With GGA-PBEsol, we obtain for Fe1 Mn10 Os1 (space group P1) a polycrystalline longitudinal elastic wave velocity vl of 7.155 km s⁻¹, an isotropic aggregate VS of 3.895 km s⁻¹ and a Debye temperature from elastic constants of 588.5 K. With GGA-PBEsol, we obtain for Nb3PdS6 (space group R-3) a second-order elastic constant C33 of 114.1 GPa, a second-order elastic constant C44 of 27.47 GPa, a Poisson's ratio (Hill) of 0.302, a polycrystalline longitudinal elastic wave velocity vl of 4.971 km s⁻¹, an isotropic aggregate VS of 2.645 km s⁻¹ and a Debye temperature from elastic constants of 338.1 K. Calculations on a neutral Li-site vacancy in Ir1 K3 Li1 O4 (space group C2/c) (36-atom cell, from the pure elements) with HSE06 hybrid DFT (remark: doubtful: it includes the strain energy of another functional's geometry) yield a defect formation enthalpy ΔHf of 3.76 eV. When SnAs (Fm-3m) is measured, a = 5.68 Å (rock-salt). Calculations on rock-salt SnAs (space group Fm-3m) with r2SCAN meta-GGA yield a lattice parameter a of 5.750 Å. Calculations on K substituting for Sr (next to 12 Al, 3 Ca and 1 Sr) in Sr3CaAl8 (space group R3m) (1 in 12) with r2SCAN+SOC (remark: doubtful) yield a ΔE_sub of 1.38 eV. With r2SCAN meta-GGA, we obtain for a neutral Ge-site vacancy in Ge2 Sb1 Se3 Y6 (space group P-1) (36-atom cell, from the pure elements) a defect formation enthalpy ΔHf of 3.07 eV. With GGA-PBEsol, we obtain for Co8Ga (space group I4/mmm) a lattice parameter a of 7.417 Å and a unit-cell edge length c of 3.487 Å. With GGA-PBEsol, we obtain for a neutral Ga vacancy (site 2 of 3) in Sr2Ga3 (space group Cmcm) (50-atom cell) an average DOS within approximately ±0.4 eV of the Fermi level of 0.617 states/eV per atom. Calculations on Ag2 Ba2 Ca1 S4 (space group C2/m) with HSE06 hybrid DFT yield a volume per atom of 24.7 Å³/atom. With r2SCAN meta-GGA, we obtain for Fe1 Se27 Zn26 (space group F-43m) a highest spin magnetic moment among all atomic sites of 3.438 Bohr magnetons. With HSE06 hybrid DFT, we obtain for a (11-20)-oriented Cu2 Mg1 Se2 surface (space group R-3m) (15.7 Å film) a calculated minimum direct band gap of 1.491 eV. With HSE06 hybrid DFT, we obtain for the (010) surface of K5H3F2 (space group C2/m) (5.8 Å film) a valence band maximum below the vacuum level of 4.08 eV. Calculations on a Ge atom occupying an In lattice site in Al1 In2 Te4 (space group I-42m) (1 in 8) with DFT-LDA yield an average DOS within approximately ±0.4 eV of the Fermi level of 0.252 states/eV per atom. With PET-MAD-S 1.6+D3(BJ) (machine-learned potential), we obtain for Cl2 Sc2 Se1 Te1 (space group C2/c) a formation enthalpy of -2.05 eV atom⁻¹. Calculations on Ba1 Fe1 P2 W1 (space group I-4m2) with vdW-DF2 yield a magnetization M of 0.45 μB per atom. Calculations on a neutral Se antisite on the Co site in Co4 Pd1 Se8 (space group I-4m2) (26-atom cell, from the pure elements) with HSE06 hybrid DFT (remark: doubtful: it includes the strain energy of another functional's geometry) yield a defect formation enthalpy ΔHf of 1.94 eV. Calculations on Ti4PbSiN2 (space group P2/m) with HSE06 hybrid DFT yield a calculated VBM–CBM gap of 0.00 eV. Calculations on a neutral P-site vacancy (site 3 of 4) in B1 Ga3 In4 P8 (space group P2) (32-atom cell) with HSE06 hybrid DFT yield a calculated largest Eg near the Fermi energy of 0.648 eV and a calculated HOMO-LUMO energy gap ΔEHL of 0.000 eV. Calculations on a (001)-oriented Al2 V5 surface (space group C2/m) (13.2 Å film) with HSE06 hybrid DFT yield a calculated VBM–CBM gap of 0.00 eV. Measurements on undoped CuGeO3 (Pmma) find an optical gap of 3.5 eV (roughly, at an unstated temperature, from the absorption edge). Calculations on a Bi atom occupying a Cu lattice site in orthorhombic CuGeO₃ (space group Pmma) (1 in 6) with HISS (remark: not the ground state; doubtful) yield a calculated largest Eg near the Fermi energy of 1.273 eV. With HSE06 hybrid DFT, we obtain for a thin (001)-oriented layer of Cu5 Pt6 Sb1 (about 12 Å thick (on the ordered crystal's own axes), with Ni for the outermost Cu) a calculated VBM–CBM gap of 0.00 eV. Calculations on a F atom occupying an O lattice site (site 2 of 3) in O4 S3 Y4 (space group Amm2) (1 in 12) with DFT-LDA (remark: doubtful: it includes the strain energy of another functional's geometry) yield a ΔE_sub of 0.53 eV. With MS0, we obtain for a (010)-oriented F4 Mg1 Pd1 surface (space group Cmmm) (13.3 Å film) an average DOS within approximately ±0.2 eV of the Fermi level of 0.347 states/eV per atom. With rMS-RPBEl, we obtain for an In atom occupying a Ga lattice site (5-fold site) in Ga6 La1 (space group P4/nbm) (1 in 24) (remark: doubtful: it includes the strain energy of another functional's geometry) a ΔE_sub of 0.24 eV.